Simulation summary

Crystal; Symmetry; Case; Method; Remark; Result; experiment
RuRhGa2; P4/mmm; -; PBEsol; -; volume 13 Å³/atom; -
Zr2RuIn; P4/mmm; -; PET-MAD-S 1.6 (machine-learned potential); -; "shear modulus (Hill average) 32.24 GPa; Young's modulus (Hill average) 87.27 GPa; elastic constant C11 194.3 GPa; elastic constant C12 64.07 GPa; elastic constant C13 69.42 GPa; elastic constant C33 119.8 GPa"; -
AgAlSiTe4; I-4; -; r2SCAN+D4; -; mean electron effective mass 0.46 m_e; -
SrRu2GeP; I4mm; -; PBEsol; -; "lowest optical phonon at the zone centre (negative if imaginary) 126.2 cm⁻¹; resistivity from phonons at 300 K (in the basal plane) 23.51 μΩ cm; resistivity from phonons at 300 K (along c) 15.34 μΩ cm; electron-phonon coupling constant λ 0.273; electrons' mean free path at 300 K 8.633 nm"; -
Nb3IrNi2; P4/mmm; on the lattice of Nb3IrPt2; r²SCAN; -; computed band gap 0.0 eV; -
Hf2TiS5Se; Cm; +3% [100] uniaxial strain; rVV10; -; computed smallest direct gap 0.460 eV; -
TiNBr; R-3m; -; r2SCAN+D3(BJ); -; "lattice constant a 3.428 Å; lattice constant c 28.39 Å; density 4.888 g/cm³; mean distance to the nearest neighbour 2.248 Å; shortest distance from Ti to its first shell of neighbours 1.998 Å; longest distance from Ti to its first shell of neighbours 2.015 Å"; -
Y4Se3O4; Amm2; -; PBEsol; without LO-TO splitting; highest zone-center phonon frequency 523 cm-1; -
CsNaSe; P-6m2; -; PBEsol; -; "elastic constant C13 6.40 GPa; elastic constant C33 26.24 GPa; elastic constant C44 6.98 GPa; Poisson's ratio (Hill average) 0.284; longitudinal speed of sound in a polycrystal 2.845 km/s; transverse speed of sound in a polycrystal 1.563 km/s"; -
Mg2CdZnTe4; Amm2; -; r2SCAN+D3(BJ); -; hole mass (harmonic mean over directions) 0.391 m_e; -
NaLi3Be2S4; Cm; -; HSE06; -; "shortest distance from S to its first shell of neighbours 2.094 Å; longest distance from S to its first shell of neighbours 2.148 Å"; -
CoPt8; I4/mmm; -; HISS; -; "density of states within about 0.2 eV of the Fermi level 0.446 states/eV per atom; spin polarisation near the Fermi level -20.34 %; largest spin moment on one atom 2.558 μB"; -
ZnCuIr4Sn4; C2/m; -; SevenNet-l3i5 (machine-learned potential); -; "shear modulus (Hill average) 30.06 GPa; Young's modulus (Hill average) 83.95 GPa; highest zone-centre vibration of the computed cell 194.0 cm⁻¹; energy of mixing from ZnIr2Sn2 and CuIr2Sn2 in the P-3m1 structure 1.024 meV/atom; Poisson's ratio (Hill average) 0.396; longitudinal speed of sound in a polycrystal 3.775 km/s"; -
CdGa4P4S; R3m; -; PET-OMAD-S (machine-learned potential); without LO-TO splitting; highest zone-center phonon frequency 368 cm-1; -
CsAgBr2; P4/mmm; -; PBEsol; -; volume 35 Å³/atom; CsAgBr2 (Cmcm): volume 33.86 Å³/atom (diffraction)
BaZrPt; P4/nmm; -; PBEsol; -; phonon-limited resistivity at 300 K 33 μΩ cm; -
NaAlS2; C2/c; at the lattice parameters of InAlS2; HSE06; -; computed smallest direct gap 3.983 eV; -
alpha-Ta2C; P-3m1; +0.8% biaxial strain in the (11-20) plane; SCAN+rVV10; -; volume 14 Å³/atom; unstrained Ta2C (P-3m1): volume 13.77 Å³/atom (293 K, diffraction)
In2MnZnF6; Fm-3m; -; r²SCAN; -; mean electron effective mass 0.43 m_e; -
Rb2ScInIBr5; P1; -; PBEsol; -; bulk modulus 16 GPa; -
BSeF; R3m; -; PET-MAD-S 1.6+D3(BJ) (machine-learned potential); -; "lowest optical phonon at the zone centre (negative if imaginary) 209.6 cm⁻¹; mean lattice thermal conductivity at 300 K 18.78 W/(m K); lattice thermal conductivity across the c axis at 300 K 27.31 W/(m K); lattice thermal conductivity along the c axis at 300 K 1.729 W/(m K); mean lattice thermal conductivity at 300 K with a single isotope of each element 19.57 W/(m K)"; -
BaTiO3; Amm2; -; RS-DDH; -; computed smallest direct gap 4.442 eV; BaTiO3 (tetragonal, P4mm): smallest direct gap 3.13 eV (single crystal, 298 K, from k^2 extrapolation, optical absorption edge)
Pt2AuZn3; P4/mmm; -; PBEsol; -; formation energy -0.4 eV/atom; -
KAlS2; I-4m2; -; revTPSS; -; computed band gap 2.7 eV; -